First-principles data

Task: estimate the r²SCANh result for baddeleyite-type TaON (remark: without LO-TO splitting).
Answer: highest phonon wavenumber at q = 0 (without LO–TO splitting) 860 cm-1
Measurements on it find a highest zone-centre phonon of 835 cm⁻¹ (powder, Raman at ambient conditions).

Q: What does r²SCAN, with independent particles give for Tm4CuAg3Hg2 [Amm2]?
A: The extinction coefficient κ of the film at a wavelength of 365 nm is 2.24 and the film refractive index at 365 nm is 2.17.

Task: estimate the DFT (r2SCAN) result for the PdSe(110) surface [P42/m, No. 84].
Answer: surface formation energy 0.7 J m-2

Task: estimate the DFT (r2SCAN) result for the Sc4GeTe3(101) surface [C2/m, No. 12].
Answer: surface formation energy 0.6 J m-2